First-principles data

Crystal & Space group & Case & Method & Remark & Result & experiment \\
\hline
alpha-Zr & P63/mmc & - & r2SCAN meta-GGA & - & elastic modulus C33 168 GPa; elastic modulus C44 33.5 GPa; elastic modulus C66 44.2 GPa & C33 = 165.17 GPa (α (hcp), single crystal, 298 K, adiabatic), C44 = 32.14 GPa (hcp, single crystal, 298 K), C66 = 35.5 GPa (hexagonal, single crystal, 298 K) \\
CrB-type YSi & Cmcm & - & HSE06 hybrid DFT & - & lattice parameter a 4.279 Å; lattice constant b 10.514 Å; length of lattice vector c 3.826 Å & a = 4.251, b = 10.526, c = 3.826 Å (on the paper's own axes) \\
Fe7C3 & Pnma & - & PBEsol, at 300 K with vibrations, on the crystal relaxed again in that & - & mean atomic volume 8.8 A^3/atom & volume = 9.31 Å³/atom (diffraction) \\
La4Ni3O10 & Cmce & - & vdW-DF3-opt2 & - & lattice parameter a 5.386 Å; lattice constant b 27.691 Å; length of lattice vector c 5.453 Å & a = 5.413, b = 27.96, c = 5.462 Å (diffraction, on the paper's own axes) \\
α-Sn & Fd-3m & - & PET-OMat, harmonic, on a structure that the potential relaxed and DFT didn't & - & TO phonon frequency at Γ 178 1/cm; zone-centre longitudinal optic mode frequency 178 1/cm & zone-centre TO phonon = 6 THz, or 200.1 cm⁻¹ (α (diamond)), zone-centre LO phonon = 200 cm⁻¹ (298 K, semiconducting form) \\
B1 NaF & - & - & HSEsol & - & aggregate shear modulus 34.3 GPa; isotropic Young's modulus 84.6 GPa; isotropic transverse contraction ratio 0.232; elastic modulus C11 111 GPa; elastic modulus C12 23.4 GPa; elastic modulus C13 23.4 GPa & shear modulus = 30.7 GPa, Young's modulus = 76 GPa, Poisson's ratio = 0.24, C11 = 96 GPa (single crystal, 298 K, adiabatic), C12 = 23.8 GPa (NaCl type, single crystal, 300 K, adiabatic) \\
triclinic KAg2SbS3 & No. 2 & on the r2SCAN structure & G0W0 from r2SCAN, plus r2SCAN's shift by spin-orbit coupling & - & calculated smallest valence-to-conduction band separation at the same k-point 2.80 eV & - \\
rutile CrO2 & - & - & vdW-DF2 & - & mean atomic volume 10.1 A^3/atom & volume = 9.50 Å³/atom (diffraction) \\
calcite-type FeBO3 & - & - & PBEsol, harmonic, on the crystal relaxed again in that & without LO-TO splitting & highest-frequency Γ mode without LO–TO splitting 1185 1/cm & - \\
rhombohedral K3B6O10Cl & No. 160 & - & PBE0 & - & calculated smallest valence-to-conduction band separation at the same k-point 7.67 eV & - \\
hexagonal PbFe12O19 & No. 194 & - & r2SCAN0 & - & formation enthalpy -1.99 eV atom⁻¹ & - \\
rhombohedral Na2SrGeS4 & No. 161 & - & r2SCANh & - & formation enthalpy -1.41 eV atom⁻¹ & - \\
γ′-Ni3Al & Pm-3m & - & BEEF-vdW & - & longitudinal sound velocity 6.24 km/s; vT 3.39 km/s; characteristic Debye temperature Θ 489 K & Debye temperature = 462 K (from elastic constants, from measured elastic constants) \\
Cs3Bi2Br9 perovskite & - & - & rev-vdW-DF2 & - & calculated E_gap 2.38 eV & optical gap = 2.46 eV (layered vacancy-ordered perovskite, powder, UV-vis reflectance) \\
ThOSe & P4/nmm & on the r2SCAN structure & r2SCAN0 & - & calculated smallest valence-to-conduction band separation at the same k-point 2.59 eV & band gap = 1.65 eV (single crystal, single-crystal optical absorption) \\
rhombohedral NaLuS2 & No. 166 & - & SCAN & - & formation enthalpy -2.10 eV atom⁻¹ & - \\
berthierite (FeSb2S4) & No. 62 & - & revPBE+D3 & D3 may have made this false & lattice parameter a 11.088 Å; lattice constant b 3.740 Å; length of lattice vector c 13.437 Å & a = 11.423, b = 3.765, c = 14.174 Å (diffraction, on the paper's own axes) \\
scheelite-type NaIO4 & - & - & r2SCAN0 & - & mean atomic volume 13.7 A^3/atom & volume = 14.18 Å³/atom (diffraction) \\
orthorhombic CsGdHgSe3 & No. 63 & - & DFT (PBEsol) & - & mean atomic volume 30.8 A^3/atom & volume = 30.58 Å³/atom (153 K, diffraction) \\
orthorhombic Ba2TiGe2O8 & No. 35 & - & HSE06 hybrid DFT & - & calculated E_gap 5.62 eV & - \\
honeycomb Li2IrO3 & - & - & DFT (PBE) & - & Ir spin moment 0.00 Bohr magnetons & ordered moment = 0.4 μB (for Ir, 5.9 K, neutron powder diffraction) \\
orthorhombic LiNiPO4 & No. 62 & - & r2SCAN+D4 & without LO-TO splitting & highest-frequency Γ mode without LO–TO splitting 1138 1/cm & - \\
orthorhombic LaAu & No. 62 & - & vdW-DF2 & - & mean atomic volume 30.7 A^3/atom & - \\
wolframite InTaO4 & No. 13 & - & BLYP & - & lattice parameter a 4.920 Å; lattice constant b 5.943 Å; length of lattice vector c 5.274 Å; lattice angle β 91.35 ° & a = 4.829, b = 5.779, c = 5.159 Å (powder XRD, on the paper's own axes) \\
cubic ScNi & No. 221 & - & DFT-LDA & - & mean atomic volume 14.6 A^3/atom & volume = 15.94 Å³/atom (diffraction) \\
tetragonal BaWO4 & - & - & LAK & - & calculated E_gap 5.36 eV & - \\
NaH & Fm-3m & - & HSE06+D3 & - & lattice parameter a 4.655 Å & a = 4.89 Å (rock salt) \\
cubic SrCl2 & - & - & DFT-LDA & - & mean atomic volume 26.2 A^3/atom & volume = 28.23 Å³/atom (diffraction) \\
orthorhombic KFeO2 & No. 61 & - & r2SCANh & - & formation enthalpy -1.88 eV atom⁻¹ & formation enthalpy = -691 kJ/mol (298 K, thermochemical tables) \\
tetragonal Na2ZnGe2Se6 & No. 140 & - & vdW-DF-cx & - & mean atomic volume 25.4 A^3/atom & volume = 25.62 Å³/atom (293 K, diffraction) \\
orthorhombic Ni2Si & No. 62 & - & revPBE & - & elastic modulus C33 310 GPa; elastic modulus C44 50.5 GPa; elastic modulus C66 64.7 GPa & - \\
monoclinic LiN3 & No. 12 & - & PBE+D3 & - & lattice parameter a 5.552 Å; lattice constant b 3.295 Å; length of lattice vector c 4.925 Å; lattice angle β 106.30 ° & a = 5.627, b = 3.319, c = 4.979 Å (on the paper's own axes) \\